## ordered GaTe0.5Se0.5, two-dimensional (2D) nanosheet
HSE06 results
remark: doubtful
electron affinity: 4.1 eV

## La2PtSi6 (space group Amm2, orthorhombic)
PET-OMat-S (machine-learned potential) results
volume: 21 Å³ per atom

## RhCo3Ni4Al8 (space group P4/mmm), +1.2% uniaxial strain along [001]
LDA results
density of states within about 0.4 eV of the Fermi level: 0.497 states/eV per atom
energy relative to the unstrained cell: 0.339 meV/atom
uniaxial stress, positive in tension: 0.954 GPa

## ordered NbAs0.25P0.75 (space group C2, monoclinic), ε_biax = +0.5% in the (001) plane
PBE results
volume: 17 Å³ per atom

## ordered MoS0.25Se1.75 (space group Pm, monoclinic), (001) biaxial strain, ε∥ = +3%, ε⊥ = 0
GFN1-xTB (tight binding) results
remark: doubtful: it relaxed to a cell whose proportions differ from the given one's by over 8%
electron effective mass: 0.92 electron masses

## Ba2TiTaO6 (space group P4/mmm, tetragonal), (001) biaxial strain, ε∥ = -2.25%, ε⊥ = 0
PBE results
density of states within about 0.2 eV of the Fermi level: 0.215 states/eV per atom
mean in-plane stress, positive in tension: -10.71 GPa

## Pd5TlAs (space group P4/mmm), +1% uniaxial strain along [100]
PET-OMat-S (machine-learned potential) results
volume: 17 Å³ per atom

## ZrGe2SiO8 (space group Amm2)
SevenNet-l3i5 (machine-learned potential) results
volume: 10 Å³ per atom

## CsRbAgBiCl6 (space group F-43m, cubic)
MACE-MPA-0 (machine-learned potential) results
remark: without LO-TO splitting
highest zone-center phonon: 263 cm⁻¹

## Mn2Co2N (space group Cmmm, orthorhombic), under uniaxial strain of +0.5% in the [100] direction
PBE results
longest distance from N to its first shell of neighbours: 1.966 Å
mean transverse strain: -0.178 %

## In2Al5P2Sb5 (space group Cm, monoclinic)
PBEsol results
volume: 28 Å³ per atom

## ZrSn3S8 (space group R-3m), -3% uniaxial strain along [0001]
GLLB-SC results
hole mass (harmonic mean over directions): 0.606 m_e

## BaS2 (space group C2/c, monoclinic), ε_biax = +3% in the (001) plane
WC results
volume: 29 Å³ per atom
observed: unstrained BaS2 (C2/c): volume 29.04 Å³/atom (diffraction)

## SnSi2N4 (space group Imma, orthorhombic)
PET-MAD-S 1.6+D3(BJ) (machine-learned potential) results
remark: without LO-TO splitting
highest zone-center phonon: 900 cm⁻¹

## Mo3ReS8 (space group Pmm2), -3% biaxial strain in the (010) plane
r2SCAN+D3(BJ) results
longest distance from Mo to its first shell of neighbours: 2.422 Å
strain normal to the (010) plane: 1.589 %

## SnPt2S6 (space group P-31m, trigonal), (0001) biaxial strain, ε∥ = +2%, ε⊥ = 0
HSE06@PBE results
calculated smallest direct gap: 1.586 eV

## EuZn2Ge2 (space group I4/mmm, tetragonal), at p = 0.5 GPa
PBE results
volume: 20 Å³ per atom

## NiBr2 (space group R-3m, rhombohedral), ε_biax = +2.4% in the (0001) plane
vdW-DF-C09 results
remark: doubtful: differences from other cells or methods may come from unequal k-meshes, smearings or other settings
lowest optical phonon at the zone centre (negative if imaginary): 110.2 cm⁻¹

## Cd4Ni2O7 (space group Cmce)
PBE+U results
formation energy: -1.1 eV per atom

## Zr8CN7 (space group C2/m, monoclinic), under uniaxial strain of +1.2% in the [100] direction
PBE results
longest distance from Zr to its first shell of neighbours: 2.343 Å
mean transverse strain: -0.315 %

## CdSnSb2 (space group R3m, rhombohedral)
SevenNet-l3i5 (machine-learned potential) results
remark: without LO-TO splitting
highest zone-center phonon: 174 cm⁻¹

## GeSSe (space group P3m1, trigonal)
PBE+D3(BJ) results
volume: 21 Å³ per atom

## InNbS3, two-dimensional (2D) nanosheet, in-plane strain: -0.75%, biaxial
PBEsol+SOC results
remark: doubtful
density of states within about 0.2 eV of the Fermi level: 0.371 states/eV per atom

## Ba3HfSn2O9 (space group P4/mmm, tetragonal)
PBE results
electron effective mass: 0.23 electron masses

## zinc-blende ZnSe (space group F-43m), +1.2% biaxial strain in the (001) plane
Stillinger-Weber (force field) results
volume: 23 Å³ per atom
observed: unstrained ZnSe (F-43m): volume 22.76 Å³/atom (diffraction)

## ZrGe3O8 (space group C222), -3% biaxial strain in the (100) plane
PBEsol results
electron effective mass: 0.40 electron masses

## ordered Na0.5Li0.5Cl0.5Br0.5 (space group R3m, rhombohedral)
PBE results
calculated band gap: 4.5 eV

## HfZrVGeO8 (space group I-4)
MACE-MPA-0 (machine-learned potential) results
elastic constant C11: 312.7 GPa
elastic constant C12: 186.7 GPa
elastic constant C13: 116.3 GPa
elastic constant C33: 293.3 GPa
elastic constant C44: 26.56 GPa

## NbV2MoO6 (space group R3, rhombohedral)
PBEsol results
remark: doubtful
lattice constant a: 4.837 Å
lattice constant c: 15.24 Å
density: 6.239 g/cm³
mean distance to the nearest neighbour: 2.005 Å

## α-Sn (space group Fd-3m, cubic)
PBEsol results
density: 5.646 g/cm³
mean distance to the nearest neighbour: 2.830 Å
lattice constant a: 6.537 Å
mean distance from the Sn site to its 4 nearest neighbours: 2.830 Å
observed: density 5.7 g/cm³ (less dense allotrope), a = 6.491 Å (diamond cubic, phase stable below 13.2 C)

## ordered Co2Hf0.5Zr0.5Si2 (space group C2/m, monoclinic)
r2SCAN results
lattice constant a: 10.27 Å
lattice constant b: 3.708 Å
lattice constant c: 7.417 Å
density: 7.788 g/cm³
mean distance to the nearest neighbour: 2.348 Å
β of the conventional cell: 111.2 °

## HfZrMo2O8 (space group C222)
r2SCAN results
calculated band gap: 0.0 eV